Computed values

Crystal, Space group, System, Method, Remark, Result, measured
CeCoSi, P4/nmm, -, PBE, -, net moment 0.41 μB per atom, -
PdSeS, Cm, -, HSE06, -, calculated band gap 0.00 eV, "PdSeS (alloy, Pbca): band gap = 0.65 eV"
La2Ir2In, P4/mbm, -, r²SCAN, -, volume 23.8 Å³ per atom, -
Li2PdF4, I4/mmm, -, r²SCAN, -, calculated band gap 2.11 eV, -
CuRhCl4, Imma, -, r²SCAN, -, net moment 0.09 μB per atom, -
LiOH·3H2O, P1, -, r2SCAN+rVV10, -, density 1.50 g/cm³; energy above competing phases 33 meV/atom; cohesive energy 3.64 eV/atom, -
Ti2CCl2 MXene, -, -, r2SCAN+rVV10, -, density 3.85 g/cm³; energy above competing phases -108 meV/atom; cohesive energy 5.70 eV/atom; states at Fermi level 0.31 per eV per atom, -
Ni2MnSe3, P63/mcm, -, r2SCAN+rVV10, -, largest atomic moment 4.15 μB; magnetisation 0.00 T; lead of parallel spins over the best other order -87 meV per magnetic atom, -
Co3Fe8O16, P2, -, r2SCAN+U, -, largest atomic moment 3.95 μB; magnetisation 0.20 T; lead of parallel spins over the best other order -233 meV per magnetic atom, -
CaMg2Si2, P4/mmm, no spin, r²SCAN, -, energy of formation -0.32 eV per atom, -
BaSc2ZrS6, P312, -, r2SCAN+rVV10, -, net moment 0.00 μB per atom, -
Ba2RhO4, I4/mmm, -, r²SCAN, the crystal is unstable, energy to give off O2 3.31 eV per molecule, -
MoSCl, F-43m, -, HSEsol, -, net moment 0.00 μB per atom, -
YAlF6, Fm-3m, -, G0W0 from r2SCAN, -, "calculated excess of the least direct gap over the band gap by G0W0, before the exciton 0.00 eV", -
AgCoF5, P2/m, -, r2SCAN+U, -, energy of formation -1.77 eV per atom, -
PbO, P4/nmm, -, rev-vdW-DF2, -, net moment 0.00 μB per atom, -
ClF, P21/c, -, r2SCAN+rVV10, -, density 2.55 g/cm³; energy above competing phases 65 meV/atom; cohesive energy 1.59 eV/atom, -
InCrBr3, C2/c, -, r2SCAN+rVV10, -, net moment 0.00 μB per atom, -
Mn3Cl8, R-3m, -, r2SCAN+rVV10, -, energy of formation -1.46 eV per atom, -
Gd2PtTl, P4/mmm, -, r²SCAN, -, net moment 2.77 μB per atom, -
ZrPb3, Pm-3m, no spin, r²SCAN, -, calculated band gap 0.00 eV, -
CsNaSiO3, C2/m, -, r²SCAN, -, volume 18.0 Å³ per atom, -
(NO)(SO3Cl), P21/c, -, r2SCAN+D4, -, energy of formation -0.71 eV per atom, -
CsMn2Sb2, P-3m1, -, r²SCAN, -, energy of formation -0.36 eV per atom, -